Calculated properties

## FeRuP8 in C2, temperature: 300
Boltzmann equation in r2SCAN results
mean lattice thermal conductivity in r2SCAN at 300 K: 28.2 W/(m K)
lattice thermal conductivity in its worst direction at 300 K by the Boltzmann equation in r2SCAN: 22.55 W/(m K)
ratio of the best direction's lattice thermal conductivity to the worst's at 300 K by the Boltzmann equation in r2SCAN: 1.49
mean width of the phonons, as a share of their frequency, at 300 K by the Boltzmann equation in r2SCAN: 0.27 %
share of the lattice thermal conductivity that is tunnelling between modes at 300 K by the Boltzmann equation in r2SCAN: 0.28 %

## hexagonal Zr5Ge3 in P63/mcm, no. 193
anisotropic Eliashberg theory in r2SCAN results
superconducting temperature by anisotropic Eliashberg theory in r2SCAN, with any correction for spin-orbit coupling: 0.0 K

## monoclinic BiAsO3 in P21/c, no. 14
r2SCAN results
electronic permittivity: 5.05

## Bi3S4Br in C2/m
r2SCAN results
density: 5.00 g/cm³
energy above competing phases: 51 meV/atom
cohesive energy: 2.94 eV/atom

## rhombohedral CaNbN2 in R-3m, no. 166
r2SCAN results
volume: 12.1 Å³ per atom

## tetragonal hafnium silicon telluride in P4/nmm, no. 129
r2SCAN+rVV10, from the Fermi surface results
mean plasma frequency: 3.68 eV

## tetragonal SrCu2SiTe4 in I-42m, no. 121, temperature: 600, bands: hse06, carriers: electrons, doping: 19
r2SCAN's bands fitted to HSE06's (with spin-orbit coupling) results
band gap of the bands used, in HSE06 with spin-orbit coupling: 1.14 eV

## rhombohedral Ti2W3Re2Os (01-15) in R-3m, no. 166
r2SCAN results
surface energy: 3.56 J/m²

## MgTiSb2F12 in P3
r2SCAN+rVV10 results
volume: 14.1 Å³ per atom

## beta-HfB2O5
r2SCAN results
mean linear thermal expansion at 300 K in the full quasi-harmonic approximation by r2SCAN: 4.5 10⁻⁶/K
share of the positive part of the expansion at 300 K that modes with a negative Grüneisen parameter cancel, by r2SCAN: 0.00 %

## monoclinic HfTi3TaN5 in Cm, no. 8
r2SCAN results
bulk modulus: 294 GPa

## tetragonal Ag2BeSiTe4 (101) in I-42m, no. 121
r2SCAN results
remark: perhaps lowered by a distortion
surface energy: 0.25 J/m²

## orthorhombic Ti10O13N3 in Cmcm, no. 63
r2SCAN results
remark: the magnetic order is undecided
largest atomic moment: 0.28 μB
magnetisation: 0.05 T
size of the spin polarisation at Fermi level: 49 %
lead of parallel spins over the best other order: 0.0 meV per magnetic atom

## rhombohedral TiNbC2 in R-3m, no. 166
isotropic Eliashberg theory in r2SCAN results
superconducting temperature by isotropic Eliashberg theory: 5.0 K

## orthorhombic FeNi2 in Immm, no. 71
r2SCAN results
formation energy: -0.09 eV per atom

## BaGaAlO4 in P21
r2SCAN results
volume: 15.4 Å³ per atom

## La2NiTiO6 in P-1
r2SCAN results
largest atomic moment: 1.59 μB
magnetisation: 0.00 T
lead of parallel spins over the best other order: -91 meV per magnetic atom
experiment: La2NiTiO6 (P21/c): ordered moment = 2.05 μB (for Ni, 1.5 K, neutron powder diffraction)

## Zn2Sn5As8 in P-42m
r2SCAN+rVV10 results
magnetic moment: 0.00 μB per atom

## beta-yttrium disilicate, temperature: 300
r2SCAN results
lattice thermal conductivity in its best direction at 300 K by the Boltzmann equation in r2SCAN: 10.79 W/(m K)
mean lattice thermal conductivity with one isotope of each element at 300 K by the Boltzmann equation in r2SCAN: 8.51 W/(m K)
share of the heat-carrying phonons' scattering that is by four-phonon collisions at 300 K by the Boltzmann equation in r2SCAN: 14.9 %
free path beyond which half of the heat is carried at 300 K by the Boltzmann equation in r2SCAN: 38.8 nm
lattice thermal conductivity along a at 300 K by the Boltzmann equation in r2SCAN: 10.77 W/(m K)
lattice thermal conductivity along b at 300 K by the Boltzmann equation in r2SCAN: 6.34 W/(m K)
experiment: thermal conductivity = 5.4 W/(m K) (295 K)

## trigonal CaGa2Al2Ti5N10 (0001) in P3m1, no. 156
r2SCAN results
surface energy: 1.70 J/m²

## HfTaNb2C2N2 in I4/mmm
r2SCAN results
volume: 11.2 Å³ per atom

## orthorhombic Ta3Mo5C4N4 in Pmm2, no. 25
r2SCAN results
density: 11.16 g/cm³
energy above competing phases: 20 meV/atom
cohesive energy: 7.01 eV/atom
states at Fermi level: 0.14 per eV per atom

## monoclinic BaSrMg4BiAs3 in C2/m, no. 12
r2SCAN results
bulk modulus: 46 GPa

## tetragonal Cu3NiPd2O6 in I4122, no. 98, temperature: 300
Boltzmann equation in r2SCAN results
remark: without scattering by spins
mean lattice thermal conductivity in r2SCAN at 300 K: 44.2 W/(m K)
lattice thermal conductivity in its worst direction at 300 K by the Boltzmann equation in r2SCAN: 37.35 W/(m K)
ratio of the best direction's lattice thermal conductivity to the worst's at 300 K by the Boltzmann equation in r2SCAN: 1.28

## monoclinic Ca2Sn3O8 in C2/m, no. 12
r2SCAN results
formation energy: -2.34 eV per atom

## tetragonal ordered Hf0.5Zr0.5O2 in I-4m2, no. 119, temperature: 300
r2SCAN results
lattice thermal conductivity in its best direction at 300 K by the Boltzmann equation in r2SCAN: 17.39 W/(m K)
mean lattice thermal conductivity with one isotope of each element at 300 K by the Boltzmann equation in r2SCAN: 13.99 W/(m K)
share of the heat-carrying phonons' scattering that is by four-phonon collisions at 300 K by the Boltzmann equation in r2SCAN: 10.5 %
free path beyond which half of the heat is carried at 300 K by the Boltzmann equation in r2SCAN: 38.4 nm
lattice thermal conductivity along a at 300 K by the Boltzmann equation in r2SCAN: 17.39 W/(m K)
lattice thermal conductivity along b at 300 K by the Boltzmann equation in r2SCAN: 17.39 W/(m K)

## CuC5O2N2H3Br in Pmc21
r2SCAN+rVV10 results
remark: the magnetic order is undecided
largest atomic moment: 0.61 μB
magnetisation: 0.07 T
size of the spin polarisation at Fermi level: 100 %
lead of parallel spins over the best other order: 0.0 meV per magnetic atom

## orthorhombic lithium metaborate in Pnma, no. 62
HSE06 results
calculated least direct gap: 7.11 eV
experiment: LiBO2 (P21/c): optical gap = 7.56 eV (vacuum-UV transmission cutoff)

## TlCu3S2 in C2/m
AMSET without the carriers' screening of phonons (r2SCAN's bands fitted to HSE06's, with spin-orbit coupling) results
mobility of holes at 900 K by AMSET: 3 cm²/(V s)
peak power factor with holes at 900 K by AMSET: 6.1 μW/(cm K²)
Seebeck coefficient with 10¹⁹ holes per cm³ at 900 K by AMSET: 490 μV/K
peak figure of merit with holes at 900 K for an assumed lattice: 0.44
mobility of holes at 900 K by AMSET along the second-best axis: 0.0 cm²/(V s)
rate at which polar phonons scatter holes in the pure crystal at 900 K: 572.8 per ps

## monoclinic SrCdTaN3 in Cc, no. 9
HSE06 results
calculated band gap: 2.97 eV

## hexagonal CsHf3Bi4Te in P6/mmm, no. 191
r2SCAN results
bulk modulus: 26 GPa

## orthorhombic RaHg (010) in Cmcm, no. 63
r2SCAN results
surface energy: 0.33 J/m²